First-principles data

monoclinic InLi₅Se₄ in P2₁/m, no. 11 / DD-r²SCANH with spin-orbit coupling / calculated band-gap energy: 3.37 eV
triclinic AuGd₃O₆ in P-1, no. 2 / HSE / calculated band-gap energy: 3.51 eV
monoclinic Mg₂Nb₂O₇ in P2₁/c, no. 14 / r²SCAN / calculated band-gap energy: 4.40 eV
orthorhombic Cd₂MgSe₃ in Imm2, no. 44 / an optimally tuned hybrid with spin-orbit coupling / calculated band-gap energy: 2.67 eV
ilmenite-type magnesium metagermanate / HSE / calculated band-gap energy: 6.01 eV [expt.: MgGeO3 (Pbca): optical gap = 5.68 eV (polycrystal, 295 K, diffuse reflectance)]
monoclinic Cu₂Ga₂S₃Se in C2, no. 5 / r²SCAN+rVV10 / calculated band-gap energy: 1.10 eV [expt.: CuGaS1.5Se0.5 (alloy, I-42d): band gap = 2.29 eV (experimental value quoted from Samanta)]
ZnIn2SnO6 in Ibca / r²SCAN / calculated band-gap energy: 1.52 eV
rhombohedral Ba₂O₆SrTe in R-3, no. 148 / an optimally tuned hybrid with spin-orbit coupling / calculated band-gap energy: 6.28 eV